{"formula": "Sr4CoN3", "sg": "C2/m", "xc": "r²SCAN", "volume [Å³/atom]": 21.9}
{"formula": "GaSnO3(NO)", "sg": "Pc", "xc": "r²SCAN+rVV10", "volume [Å³/atom]": 12.3}
{"formula": "Cu₃Ga₂P₄", "sg": "#156", "xc": "r²SCAN+rVV10", "volume [Å³/atom]": 16.8}
{"formula": "GdIn₃O₆", "sg": "#164", "xc": "r²SCAN", "volume [Å³/atom]": 14.1}
{"formula": "WC-type TaN", "case": "spin polarization neglected", "xc": "r²SCAN", "volume [Å³/atom]": 10.8, "experimental value": "TaN (P-6m2): volume = 10.78 Å³/atom (diffraction)"}
{"formula": "LiMn₃V₂Te₆", "sg": "#162", "xc": "r²SCAN+rVV10", "volume [Å³/atom]": 23.3}
{"formula": "Zr2TiO6", "sg": "P2/c", "xc": "r²SCAN+rVV10", "volume [Å³/atom]": 10.9}
{"formula": "YAl₄N₅", "sg": "#31", "xc": "r²SCAN", "volume [Å³/atom]": 11.4}
{"formula": "CsLiMgH₄", "sg": "#11", "xc": "r²SCAN", "volume [Å³/atom]": 17.4}
{"formula": "Sr₇Sn(BO₃)₆", "sg": "#148", "xc": "r²SCAN", "volume [Å³/atom]": 13.0}
{"formula": "Pd₅C₃Bi", "sg": "#15", "xc": "r²SCAN", "volume [Å³/atom]": 15.9}
{"formula": "CaSc2S4", "sg": "Cmcm", "xc": "r²SCAN", "volume [Å³/atom]": 20.8, "experimental value": "CaSc2S4 (Pnma): volume = 20.63 Å³/atom (diffraction)"}
{"formula": "Fe₂ZrO₅", "sg": "#63", "xc": "r²SCAN+U", "volume [Å³/atom]": 12.4}
{"formula": "La₂PtGe₂", "sg": "#141", "xc": "r²SCAN", "volume [Å³/atom]": 24.8}
{"formula": "In2Ge", "sg": "P21/m", "xc": "r²SCAN", "volume [Å³/atom]": 25.7}
{"formula": "Ru2TeO6", "sg": "P42/mnm", "xc": "HSE06", "volume [Å³/atom]": 10.9}